Within DFT-LDA, ordered Li2S0.5Se0.5 in P4/mmm is found to have a lowest optical phonon frequency at Γ (imaginary shown as negative) of 155.8 1/cm.
alpha-W2C in P-3m1 was studied in HSE, where its DOS near EF (about ±0.2 eV) equals 0.377 states/eV per atom and its avg. Fermi velocity vF equals 8.219 10⁵ m/s.
KNaCa2I2Br4 in Amm2 was studied in DFT-LDA, where its cell volume per atom equals 30.8 Å^3/atom.
LiSrP in P-6m2 (biaxially strained by +1.2% in the (11-20) plane) was studied in r²SCAN, where its calculated VBM–CBM gap equals 1.09 eV.
Within r2SCAN+D3(BJ), Zr3PtSe8 in P-3m1 (at 3 GPa) (remark: without LO-TO splitting) is found to have a highest phonon wavenumber at q = 0 (without LO–TO splitting) of 278 1/cm.
Within r²SCAN, Be2Sn2P3Bi in C2 is found to have an electron effective mass of 0.49 m0.
Within MACE-MPA-0 (machine-learned potential), PtPdNi2Si2 in P4mm is found to have a lowest optical phonon frequency at Γ (imaginary shown as negative) of 100.8 1/cm.
V2NbRu in P4/mmm was studied in r²SCAN, where its cell volume per atom equals 14.3 Å^3/atom.
LaPt2Al2 in I4/mmm was studied in HSE, where its DOS near EF (about ±0.2 eV) equals 0.539 states/eV per atom.
Within r²SCAN, Zr6AuP2 in P-62m is found to have a DOS near EF (about ±0.2 eV) of 0.658 states/eV per atom.
Within PET-OMAD-S (machine-learned potential), TaTiSi2P2 in P4mm (remark: without LO-TO splitting) is found to have a highest phonon wavenumber at q = 0 (without LO–TO splitting) of 467 1/cm.
Sn4O2F2IBr in Cmm2 was studied in SG4 (remark: doubtful: it includes the strain energy of another functional's geometry), where its enthalpy of mixing ΔH_mix from the Cmme end members Sn2OFBr and Sn2OFI equals 17.45 meV/atom.
Within PET-OMat-S+D3(BJ) (machine-learned potential), barium triselenide in Cmcm (remark: without LO-TO splitting) is found to have a highest phonon wavenumber at q = 0 (without LO–TO splitting) of 264 1/cm.
Within MS-B86bl, wolframite-type scandium niobate in P2/c (remark: doubtful: it includes the strain energy of another functional's geometry) is found to have an enthalpy of formation of -3.00 eV atom⁻¹.
MgRuGa in Pmmm (+2.4% biaxial strain in the (100) plane) was studied in vdW-DF-C09 (remark: without LO-TO splitting), where its highest phonon wavenumber at q = 0 (without LO–TO splitting) equals 300 1/cm.
Ta3MoSiP3 in Amm2 was studied in r²SCAN, where its electrical resistivity at 300 K equals 32.9 μΩ·cm.
Within HLE17, Te4Sb3AsCl4 in Cm (biaxially strained by -1% in the (001) plane) is found to have a calculated smallest direct gap of 1.129 eV.
Within AM05, MgGa5 in P-62m (remark: doubtful) is found to have a DOS near EF (about ±0.2 eV) of 0.359 states/eV per atom.
CoCu8 in I4/mmm (in the unit cell of CoNi8) was studied in GGA-PBEsol, where its DOS near EF (about ±0.2 eV) equals 0.644 states/eV per atom, its electron spin polarization in an energy window around EF equals -48.44 % and its highest spin moment of any atom equals 0.879 μ_B.
Within HSE, Au4SnSiBi4 in Pm (+1.5% biaxial strain in the (001) plane) is found to have a cell volume per atom of 26.4 Å^3/atom.
Within GGA-PBEsol, Rb2CdF2I2 in I4/mmm (biaxially strained by -1.5% in the (001) plane) is found to have a static dielectric constant ε0 of 7.4.
Within r2SCAN+rVV10, ZrMoSe3Te in P3m1 (at p = 4 GPa) (remark: without LO-TO splitting) is found to have a highest phonon wavenumber at q = 0 (without LO–TO splitting) of 339 1/cm.
Within vdW-DF3-opt2, NaHf2N3 in P-3m1 (biaxially strained by +0.5% in the (0001) plane) is found to have a cell volume per atom of 12.7 Å^3/atom.
ordered Ca0.2Sr0.8 in R-3m was studied in HSE, where its lowest optical phonon frequency at Γ (imaginary shown as negative) equals 64.54 1/cm.
Within HISS, Hf3Cu2 in I4/mmm (at p = 4 GPa) is found to have a cell volume per atom of 17.7 Å^3/atom.
indium monotelluride in R-3m (biaxially strained by -0.8% in the (0001) plane) was studied in PET-OMAD-S+D3(BJ) (machine-learned potential), where its cell volume per atom equals 32.5 Å^3/atom. In experiments on unstrained InTe (Fm-3m), the volume is 29.22 Å³/atom (diffraction).
Within Hartree-Fock, scandium arsenate in I41/a is found to have a bulk modulus of 180 GPa.
LaYMn2Co2As4 in C222 (on the lattice of LaYMn2Co2P4) was studied in r²SCAN, where its lowest optical phonon frequency at Γ (imaginary shown as negative) equals 51.87 1/cm.
MgSc2SnO6 in R3 was studied in GGA-PBEsol (remark: without LO-TO splitting), where its highest phonon wavenumber at q = 0 (without LO–TO splitting) equals 633 1/cm.
Sr2CN2F2 in P-3m1 (-0.5% uniaxial strain along [1-100]) was studied in SevenNet-l3i5 (machine-learned potential), where its cell volume per atom equals 17.3 Å^3/atom.
Within TPSSh, In2C3N6 in R32 is found to have a calculated VBM–CBM gap of 2.88 eV.
Ni5PdB6 in Cm was studied in r²SCAN (remark: without LO-TO splitting), where its highest phonon wavenumber at q = 0 (without LO–TO splitting) equals 776 1/cm.